Simulation summary

formula	symmetry	case	theory	remark	result	lab value
Al1 Ga3 S6	P1, no. 1	-	r2SCAN	-	volume 22.0 Å³ per atom	-
ZnHg4SSeTe3	Cm	on the lattice of CdHg4SSeTe3	r²SCAN+D3(BJ)-ATM	-	calculated band gap 0.00 eV	-
ScGaAl2N4	P3m1	-0.5% uniaxial strain along [0001]	HSE06+BSE	-	binding energy of the lowest direct exciton 0.348 eV; energy of the lowest bright exciton 3.948 eV; refractive index at 589 nm with excitons 2.442	-
Al2 Ga1 P3	P31m, no. 157	-	PET-MAD-S 1.6 (machine-learned potential)	-	volume 20.5 Å³ per atom	-
Cu2 S2 Se1 Sn1	Imm2, no. 44	-	r2SCAN	-	formation energy -0.41 eV per atom	-
caesium trifluoride	R3̄m, no. 166	-	PBEsol	-	lowest optical phonon at the zone centre (negative if imaginary) 93.64 cm⁻¹; mean electronic relative permittivity 2.876; long-wavelength refractive index (mean over directions) 1.696; birefringence (extraordinary less ordinary index) 0.670	-
Cd1 Mg2 Se4 Zn1	P4̄m2, no. 115	+2% biaxial strain parallel to (110)	r2SCAN	-	strain normal to the (110) plane -2.784 %	-
Co2 Re1 Ti3	P4/mmm, no. 123	-	HISS	-	lowest optical phonon at the zone centre (negative if imaginary) 114.7 cm⁻¹	-
Ca2 S1 Te1	R3̄m, no. 166	-	r2SCAN	-	lattice constant a 4.262 Å; lattice constant c 21.07 Å; density 3.603 g/cm³; mean distance to the nearest neighbour 2.976 Å	-
Cd1 Cu2 S1 Se1 Si1 Te2	P1, no. 1	-	HSE06	-	highest zone-centre vibration of the computed cell 463.2 cm⁻¹; energy of mixing from Cu2CdSiS2Te2 and Cu2CdSiSe2Te2 in the C2 structure 0.625 meV/atom	-
Y4Si3Ge	Cm	-	MS1	-	volume 22.0 Å³ per atom	-
Al4NPAs2	P-42m	-1% biaxial strain in the (001) plane	HSE06	-	lattice constant a 5.223 Å; lattice constant c 5.333 Å; density 3.455 g/cm³; mean distance to the nearest neighbour 2.142 Å; shortest distance from N to its first shell of neighbours 1.995 Å; longest distance from N to its first shell of neighbours 1.995 Å	-
Nb1 Si2 V2	P4/mbm, no. 127	-	r2SCAN	-	volume 14.0 Å³ per atom	-
C	Fd-3m	-1.5% uniaxial strain along [110], other dimensions held	HSE06+BSE	-	refractive index at 589 nm with excitons 2.510	unstrained C (diamond, Fd-3m): refractive index 2.417 (average index)
S6 Sn1 Ti1 Zr1	Cm, no. 8	-1.6% biaxial strain parallel to (001)	rVV10	-	volume 22.0 Å³ per atom	-
L12 Pt3Ni	Pm-3m	-	LDA	doubtful	density of states within about 0.2 eV of the Fermi level 1.668 states/eV per atom; mean Fermi velocity 2.831 10⁵ m/s; spin polarisation near the Fermi level -41.18 %	-
P1 Ti2	P6̄2m, no. 189	-	r2SCAN	-	density of states within about 0.2 eV of the Fermi level 1.010 states/eV per atom	-
BAl3Sb4	R3m	-	PBEsol	-	volume 26.3 Å³ per atom	-
CuRh2Al	Fm-3m	-	r2SCAN	-	lowest optical phonon at the zone centre (negative if imaginary) 185.9 cm⁻¹	-
Au2 Cu1 Sc2 Zn1	I4/mmm, no. 139	-	PET-MAD-S 1.6 (machine-learned potential)	-	bulk modulus 105 GPa	-
Cu1 La2	Pnnm, no. 58	-	rev-vdW-DF2	-	density of states within about 0.4 eV of the Fermi level 1.595 states/eV per atom	-
Sr4AsSbBr2	P2/m	-	HSE06	-	volume 35.5 Å³ per atom	-
Al2 As1 Sb1	Pmn2₁, no. 31	-	r2SCAN	-	lowest optical phonon at the zone centre (negative if imaginary) 66.92 cm⁻¹; mean lattice thermal conductivity at 300 K 40.92 W/(m K); mean lattice thermal conductivity at 300 K with a single isotope of each element 41.89 W/(m K)	-
Pt1 Si1 Zr1	Pnma, no. 62	-	OFR2	doubtful: it includes the strain energy of another functional's geometry	formation energy -1.18 eV per atom	-
MgSiN2	R3m	on the lattice of MgGeN2	HSE06	-	calculated smallest direct gap 2.325 eV	MgSiN2 (Pna21): smallest direct gap 6.35 eV (film, optical transmittance)
Lu1 N4 Zr3	Cmmm, no. 65	-	HSE06	-	density of states within about 0.2 eV of the Fermi level 0.239 states/eV per atom	-
Mg2CdTe2Se	Cmc21	-	HSE06	doubtful: it includes the strain energy of another functional's geometry	energy of mixing from Mg2CdTe3 and Mg2CdSe3 in the Cmc21 structure 16.77 meV/atom	-
Ag1 C1 Sc2	R3̄m, no. 166	-	PBEsol	-	volume 16.6 Å³ per atom	-
B1 Sb1 Si2	I4̄2d, no. 122	-	PBEsol	-	formation energy 0.13 eV per atom	-
Ta2Nb4C3	P3m1	-	PBEsol	-	phonon-limited resistivity at 300 K 28.0 μΩ cm	-
Al1 Hf1 N2 Y1	C2/m, no. 12	-	optB86b-vdW	-	density of states within about 0.4 eV of the Fermi level 0.416 states/eV per atom	-
Cs2KCo3Se6	C2/m	-1.2% biaxial strain in the (100) plane	PBEsol	-	calculated band gap 0.49 eV	-